[CHGNet 0.3.0+D3(BJ) (machine-learned potential)] SnSiO4 [Cmmm], +0.8% biaxial strain in the (100) plane: V/N = 10.1 Å3/atom
[DFT (PBEsol)] AgAuS [Cmcm], -0.75% biaxial strain in the (001) plane: V/N = 19.8 Å3/atom
[r2SCAN meta-GGA] Hf3ZrO8 [C222, orthorhombic]: V/N = 14.0 Å3/atom
[AM05] MnPtSb [F-43m]: V/N = 19.2 Å3/atom; vs experiment: volume = 19.86 Å³/atom (diffraction)
[revPBE+D3(BJ)] cubic LaAlO3 [Pm-3m], -1% biaxial strain in the (001) plane: V/N = 10.7 Å3/atom; vs experiment: unstrained LaAlO3 (Pm-3m): volume = 11.08 Å³/atom (diffraction)
[PBE+D3(BJ)] AlB7N8 [Cmm2], -0.5% uniaxial strain along [100]: V/N = 9.4 Å3/atom
[PET-OMat-S (machine-learned potential)] PbSnSTe [R3m, rhombohedral], -1.2% biaxial strain in the (0001) plane: V/N = 29.8 Å3/atom
[SevenNet-l3i5 (machine-learned potential)] NbReB [Fmmm, orthorhombic]: V/N = 12.7 Å3/atom